Calculated properties

Calculations on Ba2HP in P4/nmm, tetragonal with PBEsol yield a hole conductivity effective mass (directional harmonic mean) of 0.379 m_e, a G_VRH of 15.08 GPa, an E_VRH of 39.99 GPa, a C11 of 52.36 GPa and a C12 of 38.21 GPa. With PBEsol, we obtain for Co2CrNPt in P4/mmm, tetragonal a net magnetization of 0.78 Bohr magnetons per atom. Calculations on O8PbSn3 in Pm, monoclinic with CAM-B3LYP yield a calculated E_g of 4.72 eV. With PET-OMAD-S (machine-learned potential), we obtain for Cu4GeSiTi3 in P-62m, hexagonal a formation energy per atom of -0.43 eV per atom. With HSE06, we obtain for Ga6PAs5 in C2 (+3% uniaxial strain along [100]) a calculated smallest direct gap of 1.272 eV, a hole conductivity effective mass (directional harmonic mean) of 0.142 m_e, an E_strain of 6.797 meV/atom and a tension-positive uniaxial stress of 3.237 GPa. With PET-OMat-S (machine-learned potential), we obtain for NbSi2 (niobium disilicide) in P6/mmm, hexagonal an incompressibility of 141 GPa. Experiment gives NbSi2 (P6222) a bulk modulus of 191.5 GPa (single crystal, resonant ultrasound spectroscopy). Calculations on Ag2AlGaSe4 in I-4, tetragonal with HSE06 yield a calculated smallest direct gap of 1.893 eV and an optical transition energy (median) of 6.240 eV. Calculations on CdTe (cadmium telluride) in P42/mnm, tetragonal with PET-OMat-S (machine-learned potential) yield a V/N of 38.3 Å^3/atom. In experiments on CdTe (F-43m), the volume is 34.01 Å³/atom (diffraction). With r²SCAN, we obtain for In7Sn2 in P-31m, trigonal a formation energy per atom of 0.06 eV per atom. With vdW-DF-cx, we obtain for MnAuZn6 in P4/mmm (no spin) a calculated E_g of 0.00 eV. Calculations on Al5Ir6Li in Cmmm, orthorhombic (+1.5% [001] uniaxial strain, lateral dimensions fixed) with PBEsol (remark: doubtful) yield an E_strain of 3.478 meV/atom. With r²SCAN, we obtain for Mo6Ta2W in C2/m, monoclinic (under uniaxial strain of -2% in the [001] direction) a cell parameter a of 13.23 Å, a lattice parameter b of 4.511 Å, a c lattice constant of 5.174 Å, a D_calc of 12.93 g/cm³, a ⟨d_NN⟩ of 2.709 Å and a min. Mo–1NN distance of 2.699 Å. With HSE06, we obtain for Li2O (lithia) in Pnma, orthorhombic (under uniaxial strain of +1.5% in the [001] direction) a distance from oxygen to the furthest atom in its first coordination sphere of 2.042 Å and an average lateral strain of -0.240 %. Calculations on Mg3Nb2O8 in C2/m with TASK yield a CBM effective mass of 2.87 m_e. Calculations on Ba2LiSr2Zn in Amm2, orthorhombic (in the Ba2Ca2LiZn lattice) with r²SCAN yield a ⟨d_NN⟩ of 3.298 Å and a mean distance between the strontium site and the 6 closest atoms of 3.375 Å. With DD-r²SCANH, we obtain for Sc2S3 (scandium sesquisulfide) in Fddd, orthorhombic a calculated smallest direct gap of 2.292 eV. In the lab, Sc2S3 (Fddd) shows a band gap of 2.78 eV.